HSEsol gives Sr2NiWO6 (I4/m) (-1% [001] uniaxial strain) a calculated Eg of 3.8 eV. When unstrained Sr2NiWO6 (I4/m) is measured, the band gap is 3.17 eV (powder, diffuse reflectance).

PBEsol predicts that Pd15AgSn4 (P4/mmm) has a V/N of 16 Å³ per atom.

rVV10 predicts that C9H8INO2S (P-1) (at 6 GPa) (remark: doubtful: the cell isn't fully relaxed) has a V/N of 10 Å³ per atom. Experimentally, C9H8INO2S (P-1) at ambient pressure has a volume of 12.69 Å³/atom (298 K, diffraction).

HSE06 gives ZnSiPSb (Cc) (on the lattice of ZnSiPAs) an average electron effective mass of 0.32 m0.

r²SCAN predicts that TaCu (P4/mmm) has a V/N of 15 Å³ per atom.

HSE06 predicts that CaZrO3 (I4/mcm) has a V/N of 13 Å³ per atom. In the lab, CaZrO3 (Pm-3m) shows a volume of 12.99 Å³/atom (diffraction).

PBEsol gives Gd6CoTe2 (P-62m) a V/N of 26 Å³ per atom.

PBE0 predicts that SeO2 (P42/mbc) has a calculated lowest direct bandgap of 6.056 eV and a median optical transition energy of 9.443 eV.